Simulation summary

According to PET-OMAD-S (machine-learned potential), Cu₂SeS (P2₁) has a mean atomic volume of 17.4 Å³/atom.

According to PBEsol, cubic SrSnO3 (Pm-3m) has a mean atomic volume of 13.4 Å³/atom. In the lab, SrSnO3 (Pnma) shows a volume of 13.07 Å³/atom (diffraction).

At the r²SCAN level, Ca3CuN2S (P4/mmm) shows a mean atomic volume of 17.9 Å³/atom.

At the HSE06 level, AuCNS (C2/c) shows a mean atomic volume of 23.4 Å³/atom.

At the r²SCAN level, Zr₄Pt₂NiPd (Pm) shows a mean atomic volume of 18.5 Å³/atom.

According to r²SCAN, AlInGaTe₃ (C2/m) has a mean atomic volume of 27.2 Å³/atom.

According to PET-MAD-S 1.6 (machine-learned potential), Li₃ScBi₂ (C2/m) has a mean atomic volume of 21.0 Å³/atom.

According to PBEsol, NbMo (Fd3̄m) has a mean atomic volume of 16.3 Å³/atom.

At the PBEsol level, LaPdMnGe2 (I-4m2) shows a mean atomic volume of 18.7 Å³/atom.

According to SevenNet-0 (machine-learned potential), BeHg₄S₅ (I4̄) has a mean atomic volume of 23.8 Å³/atom.

At the PBEsol level, Ir4P3N5 (P1) shows a mean atomic volume of 11.2 Å³/atom.

According to PET-OMat-S (machine-learned potential), Sc₅Zn₄Al (P4/mmm) has a mean atomic volume of 19.0 Å³/atom.

At the PBEsol level, Rh₅Pt (P4/mmm) shows a mean atomic volume of 13.9 Å³/atom.

According to rev-vdW-DF2, GaS (Amm2) has a mean atomic volume of 21.7 Å³/atom. In experiments on GaS (P63/mmc), the volume is 21.57 Å³/atom (diffraction).

At the rVV10 level, TaNbW₆S₁₂Se₄ (Imm2) shows a mean atomic volume of 19.6 Å³/atom.

At the PBEsol level, La₃LuTe₂SeS (Pm) shows a mean atomic volume of 27.6 Å³/atom.